Calculated properties

CHGNet 0.3.0 (machine-learned potential) gives monoclinic ordered Pt2Ge0.5Si0.5 in C2/m, #12 (under 6 GPa) (remark: doubtful) a cell volume per atom of 16.0 Å³/atom. rigid-ion Morse (force field) predicts that hexagonal ordered Mg0.5Zn0.5O in P-6m2, #187 (biaxial ε∥ = -2.25%, (10-10) plane) has a cell volume per atom of 10.8 Å³/atom. SCAN predicts that cubic calcium stannate has a cell volume per atom of 12.9 Å³/atom. Experimentally, it has a volume of 10.97 Å³/atom (diffraction). PBE gives trigonal AuGaSe2 in P3m1, #156 a cell volume per atom of 26.8 Å³/atom. LDA gives tetragonal zirconia a cell volume per atom of 10.7 Å³/atom. In experiments on ZrO2 (P42/nmc), the volume is 11.13 Å³/atom (diffraction). PET-OMAD-S (machine-learned potential) predicts that InNaO in P4/mmm (-2.4% biaxial strain in the (001) plane) has a cell volume per atom of 16.0 Å³/atom. MACE-MPA-0 (machine-learned potential) gives cubic SrLaZnTaO6 in F-43m, #216 a cell volume per atom of 13.2 Å³/atom. LDA predicts that In3Sb2As in C2221 has a cell volume per atom of 31.8 Å³/atom. PET-OMat-S (machine-learned potential) predicts that rhombohedral CdMnSSe in R3m, #160 has a cell volume per atom of 20.6 Å³/atom. GFN1-xTB (tight binding) predicts that monoclinic Al2Ga2P3As in Pm, #6 (under 0.5 GPa) has a cell volume per atom of 21.9 Å³/atom. PBE gives monoclinic Ge2Sb2STe4 in Cm, #8 a cell volume per atom of 30.9 Å³/atom. PBE predicts that rhombohedral Sc2InGaO6 in R3, #146 ([11-20] axis strained uniaxially by -0.75%) has a cell volume per atom of 11.8 Å³/atom. LDA gives rutile germanium dioxide in P42/mnm, #136 (under 5 GPa) a cell volume per atom of 9.1 Å³/atom. Experiment gives GeO2 (P42/mnm) at ambient pressure a volume of 9.20 Å³/atom (diffraction). MACE-MPA-0 (machine-learned potential) gives monoclinic AuCu2Sn3 in Cm, #8 (biaxial ε∥ = -1.5%, (001) plane) a cell volume per atom of 20.7 Å³/atom. PBE+U gives Rb3K3MnO4 in P63mc a cell volume per atom of 21.5 Å³/atom. PBE+U predicts that trigonal YAgCoF6 in P321, #150 has a cell volume per atom of 15.2 Å³/atom.